Simulation summary

Within r2SCAN meta-GGA, a Hg2CdF6(131) slab (space group Cmce, no. 64) is found to have an ionization energy of 7.91 eV.
BiRh3S6 (space group P2_12_12_1, no. 19) was studied in r²SCAN+rVV10, where its volume per atom equals 18.2 Å^3/atom.
Within r2SCAN meta-GGA, NiNb2N4 (space group P2/c, no. 13) is found to have a volume per atom of 11.7 Å^3/atom.
ordered Hg0.2Cd0.8Te (space group R3m, no. 160) was studied in G0W0 from HSE06, where its lowest direct QP gap from one-shot GW starting from HSE06 equals 1.31 eV and its minimum direct gap minus fundamental gap (G0W0 on HSE06) equals 0.00 eV. As measured, Hg0.2Cd0.8Te (alloy, F-43m) has a band gap of 1.05 eV (300 K, optical transmission).